LDA gives tetragonal CaCdYZn (P4mm, #99) (constrained to the CaMgYZn lattice) a density of states within about 0.2 eV of the Fermi energy of 0.800 states/eV per atom and an average electron speed at the Fermi level of 3.459 10⁵ m/s.

r²SCAN+D3(BJ) gives rhombohedral Mg₂CdZnSe₄ (R3m, #160) a theoretical direct gap E_g,dir of 1.032 eV.

r2SCAN predicts that orthorhombic ScPdZn (Cmcm, #63) has an a of 4.280 Å, a lattice parameter b of 9.109 Å, a lattice constant c of 5.247 Å, a ρ of 7.039 g/cm^3 and an average nearest-neighbor distance ⟨d_NN⟩ of 2.682 Å. In the lab, it shows a = 4.295, b = 9.077, c = 5.279 Å (single crystal, single-crystal X-ray diffraction, on the paper's own axes).

r²SCAN+rVV10 gives orthorhombic LaIr (Cmcm, #63) a density of states within about 0.2 eV of the Fermi energy of 0.239 states/eV per atom and an average electron speed at the Fermi level of 2.947 10⁵ m/s.

DD-r²SCANH gives tetragonal NaAuC₂ (P4/mmm, #123) a theoretical band gap E_g of 2.68 eV.

r2SCAN gives NaK2I3 (I4/mmm) an average electron effective mass of 0.33 m_e.

PET-MAD-S 1.6 (machine-learned potential) predicts that tetragonal V₂Ru₃In (P4/mmm, #123) has a second-order elastic constant C44 of 69.85 GPa, a Poisson's ratio from the Hill-averaged bulk and shear moduli of 0.322, a speed of sound (longitudinal, polycrystalline) of 5.315 km s⁻¹, a transverse sound velocity v_t of the polycrystalline aggregate of 2.723 km s⁻¹ and a Debye temperature from elastic constants of 371.2 K.

PBEsol gives trigonal GaB₂P₂Sb (P3m1, #156) a second-order elastic constant C44 of 72.89 GPa, a Poisson's ratio from the Hill-averaged bulk and shear moduli of 0.206, a Vickers hardness (empirical model) of 11.97 GPa, a speed of sound (longitudinal, polycrystalline) of 6.803 km s⁻¹, a transverse sound velocity v_t of the polycrystalline aggregate of 4.140 km s⁻¹ and a Debye temperature from elastic constants of 535.3 K.

PET-OMat-S (machine-learned potential) predicts that cubic Mn₂FeSn (F4̄3m, #216) has a speed of sound (longitudinal, polycrystalline) of 4.625 km s⁻¹, a transverse sound velocity v_t of the polycrystalline aggregate of 2.490 km s⁻¹ and a Debye temperature from elastic constants of 347.2 K.

PBEsol gives SrYSi4 (I-4m2) a ΔE_f of -0.52 eV atom⁻¹.

r2SCAN gives V4SiC2P (P-6m2) a ρ of 5.351 g/cm^3, an average nearest-neighbor distance ⟨d_NN⟩ of 2.151 Å, an a of 3.013 Å, a lattice constant c of 11.32 Å and an average of the 12 shortest interatomic distances from the Si site of 2.773 Å.

WC gives WPtAgAl (F-43m) a cell volume per atom of 15.3 Å^3/atom.